1. ordered Cs<sub>0.5</sub>K<sub>0.5</sub>F (space group P4/mmm), strontium on the cesium site, 1 in 8: PBE lattice constant a 4.134 Å, lattice constant c 5.819 Å, mean distance from the doped site to its 6 nearest neighbours 2.485 Å, change in volume per atom -0.137 %
2. AuIn<sub>2</sub>AgSn (space group Amm2): PBEsol (remark: doubtful: the cell and its end members may not have kept one structure) energy of mixing from AuIn2Sn2 and AuIn2Ag2 in the Fmm2 structure 27.69 meV/atom
3. Cs2NaBr3 (space group P-3m1), (11-20) surface, 9.5 Å film: HSE06@PBE ionization energy 6.4 eV
4. ZrNi4Zn (space group F-43m), neutral Zr-on-Zn antisite, 24-atom cell, from the pure elements: LAK (remark: doubtful: it includes the strain energy of another functional's geometry) formation energy 0.6 eV
5. (110) elemental potassium surface (space group Im-3m), 18.7 Å film: r2SCAN work function 2.4 eV; vs experiment: work function 2.39 eV (single crystal, (110) face)
6. rock-salt hafnium(III) nitride, oxygen on the nitrogen site, 1 in 27: PBE (remark: doubtful) substitution energy -0.9 eV
7. In3AsSb2 (space group Imm2), (010) surface, 20.7 Å film: PBE0+D3(BJ) calculated band gap 1.1 eV
8. nickel disilicide (space group I4/mcm), neutral nickel-on-silicon antisite, under +0.8% of biaxial strain in the (001) plane, 24-atom cell, Si-rich: PBE (remark: doubtful: it includes the strain energy of another functional's geometry) formation energy 0.0 eV
9. (11-20) WSiC<sub>2</sub> surface (space group P3m1), 9.3 Å film: PBEsol mean distance to the nearest neighbour 1.895 Å, distance between the film's outermost nuclei 7.940 Å, shortest distance between two atoms 1.808 Å
10. (10-10) TiPdGe surface (space group P-62m), 7.6 Å film: PBE work function 4.2 eV
11. Cd5Zn5S2Te8 (space group P1), neutral Cd vacancy (site 4 of 5), 40-atom cell, from the pure elements: PET-OMAD-S (machine-learned potential) formation energy 1.9 eV
12. BN (space group P-6m2): rVV10 volume 9 Å³/atom; vs experiment: BN (F-43m): volume 5.91 Å³/atom (diffraction)
13. (110) FeNi<sub>3</sub>ZnAl<sub>3</sub> surface (space group P4mm), 8.3 Å film: PBE work function 4.7 eV
14. Nb6AlGa (space group Pm-3): WC density of states within about 0.4 eV of the Fermi level 1.280 states/eV per atom
15. (001) NaLuO<sub>2</sub> surface (space group I4<sub>1</sub>/amd), 10.1 Å film: PBE mean distance to the nearest neighbour 2.191 Å
16. TaSiC<sub>2</sub> (space group R3m): PET-MAD-S 1.6 (machine-learned potential) volume 12 Å³/atom